Computed values

At the DFT-PBE level, Pb$_{5}$STe$_{4}$ (No. 139) (pressurized to 1.5 GPa) shows a relative volume change of -3.446 %.
According to WC, GaAlCu$_{2}$O$_{4}$ (No. 164) (-2.4% (10$\bar{1}$0) biaxial strain) has a calculated band-gap energy of 1.40 eV. In experiments on unstrained CuAl0.5Ga0.5O2 (alloy, R-3m), the band gap is 2.84 eV (optical absorption).
At the SevenNet-l3i5+D3(BJ) (machine-learned potential) level, HfZrTi2Se8 (C222) (remark: doubtful: it relaxed to a cell whose proportions differ from the given one's by over 8%) shows a cell volume per atom of 22.3 A^3/atom.
According to SevenNet-0 (machine-learned potential), TiZrSe$_{4}$ (No. 4) has a formation enthalpy of -1.09 eV/atom.
At the DFT (r2SCAN) level, ZnCd$_{3}$Se$_{4}$ (No. 6) shows a conduction-band effective mass of 0.10 m₀.
According to PET-OMAD-S (machine-learned potential), MoNb$_{2}$Ti$_{2}$N$_{5}$ (No. 8) has a shear modulus (VRH average) of 105.9 GPa and a Young's modulus (Voigt–Reuss–Hill average) of 282.4 GPa.
At the LAK level, Pb$_{3}$SO$_{6}$ (No. 63) shows a conduction-band effective mass of 0.72 m₀.
According to hybrid DFT (HSE06), marcasite-type RuP$_{2}$ (No. 58) has a calculated E$_{g}$ (direct) of 1.757 eV.
According to DFT-PBE, WHfO$_{5}$ (No. 6) has a cell volume per atom of 14.0 A^3/atom.
At the PBEsol+D3(BJ) level, Al$_{2}$InBP$_{4}$ (No. 156) (+1.5% uniaxial deformation along [0001]) shows a cell volume per atom of 19.0 A^3/atom.
According to DFT-PBEsol, Ga$_{2}$CoMn$_{3}$V$_{2}$ (No. 160) has a formation enthalpy of -0.31 eV/atom.
According to PET-OMat-S (machine-learned potential), Co$_{3}$PtGeSi$_{3}$ (No. 6) (remark: without LO-TO splitting) has a highest optical phonon frequency at Γ of 422 cm-1.
According to DFT-PBE, Ag2Cd (Immm) (-2.4% biaxial strain in the (001) plane) has a calculated band-gap energy of 0.00 eV.
At the DFT (r2SCAN) level, TaSbBr (No. 156) (remark: doubtful) shows a density of states within about 0.2 eV of the Fermi energy of 0.440 states/eV per atom.
At the DFT-PBE level, cubic SnBaO$_{3}$ (No. 221) shows a unit-cell edge length a of 4.176 Å, a ρ of 6.933 g/cc and an avg. NN distance r$_{NN}$ of 2.261 Å. In experiments on it, a = 4.117 Å (cubic) and the density is 7.24 g/cm³.
According to DFT-PBE, ZrVMoN3 (P3m1) (at 4.5 GPa) has a cell volume per atom of 10.2 A^3/atom.